Computed values

With DFT-PBEsol, we obtain for Cu2MgGeTe4 in I-4, tetragonal a B0 of 51 GPa.
Calculations on Y4LaAl5 in P4/mmm, tetragonal (in the Y4ScAl5 lattice) with DFT-HSE06 yield a N(E) within ~0.2 eV of EF of 0.244 states/eV per atom.
Calculations on AlB2N3 in P3m1, trigonal (under an applied pressure of 1.5 GPa) with AM05 yield a volume per atom of 7 Å3/atom.
Calculations on Li2PdAl in F-43m, cubic with DFT (LDA) yield a N(E) within ~0.2 eV of EF of 0.361 states/eV per atom and an average band velocity magnitude at EF of 8.511 10⁵ m/s.
With DFT-PBEsol, we obtain for TaVMoP3 in Cm, monoclinic a lowest optical-branch frequency at the BZ center (negative for an imaginary mode) of 144.4 cm⁻¹, a λ of 0.230 and an electron mean free path at 300 K of 8.306 nm.
With DFT-r2SCAN, we obtain for BaZrN2 in P4/nmm, tetragonal (under an applied pressure of 4 GPa) a lowest optical-branch frequency at the BZ center (negative for an imaginary mode) of 84.29 cm⁻¹, an orientationally averaged electronic relative permittivity εr,∞ of 6.867 and a long-wavelength refractive index n∞ averaged over polarisation directions of 2.621.
With rVV10, we obtain for Al2Ti4O11 in P-1, triclinic a formation enthalpy of -3.1 eV atom⁻¹.
With HSE06+BSE, we obtain for BaSr2V2O8 in R3m a ground-state direct-exciton binding energy of 2.014 eV, an energy of the lowest optically active exciton of 4.070 eV and a real part of the complex refractive index at 589 nm with excitonic effects of 1.980.
Calculations on ordered Cs1.5Li0.5Mo0.5W0.5O4 in P3m1, trigonal with rSCAN (remark: doubtful) yield a harmonic mean of the directional hole effective masses of 8.814 mₑ.
With DFT-PBEsol, we obtain for omega-phase Zr a volume per atom of 22 Å3/atom. When Zr (Im-3m) is measured, the volume is 23.72 Å³/atom (diffraction).
Calculations on Na3Sc2AlSb3H3 in R3, rhombohedral with DFT-r2SCAN yield a calculated density of 3.425 g cm⁻³, a mean nearest-neighbor separation of 2.157 Å, an a-axis lattice constant of 8.164 Å, a c lattice constant of 13.96 Å and a mean Na-site bond distance (CN = 3) of 2.813 Å.
Calculations on ordered Cd0.5Hg0.5Sn0.5Ge0.5As2 in I-4, tetragonal with DFT-HSE06 yield a calculated bandgap energy of 0.0 eV.
With DFT-HSE06, we obtain for Cs2PdPt2Se4 in Fmmm, orthorhombic a calculated bandgap energy of 1.7 eV.
Calculations on Cu2ZnGeTeS3 in Cm, monoclinic with DFT-PBEsol yield a formation enthalpy of -0.4 eV atom⁻¹.
With DFT-HSE06, we obtain for YPdZnGa2 in I-4m2, tetragonal a calculated bandgap energy of 0.0 eV.
Calculations on BaB2PbO6 in R-3, rhombohedral ((10-10) biaxial strain, ε = +2%) with DFT-HSE06 yield a calculated bandgap energy of 3.3 eV.
With BEEF-vdW, we obtain for Ta3VPt4Al4 in P-43m, cubic (remark: doubtful: the gap is so narrow that the bands may be inverted) an electron band mass of 0.14 mₑ.
Calculations on SrCdIn2Sn in I4mm, tetragonal with DFT-HSE06 yield a calculated bandgap energy of 0.0 eV.
Calculations on MgAuAl4 in C2/m, monoclinic with DFT-HSE06 yield a calculated bandgap energy of 0.0 eV.
With MS2, we obtain for B2 CoGa in Pm-3m, cubic (sheared by +2.25% between the [001] and [110] axes) a calculated bandgap energy of 0.0 eV.
Calculations on ordered LiGa0.5Al0.5Se2 in I-42m, tetragonal with DFT-PBEsol (remark: doubtful) yield a harmonic mean of the directional hole effective masses of 1.044 mₑ.
With SevenNet-0 (machine-learned potential), we obtain for Cd3ZnSe4 in I-42m (remark: without LO-TO splitting) a top zone-centre optical mode of 186 cm⁻¹.
Calculations on TaIrZn in Imm2, orthorhombic (in the TaIrAu lattice) with DFT-PBEsol yield a calculated bandgap energy of 0.0 eV.
Calculations on Au4CuIn in P3m1, trigonal with DFT-PBEsol (remark: without LO-TO splitting) yield a top zone-centre optical mode of 206 cm⁻¹.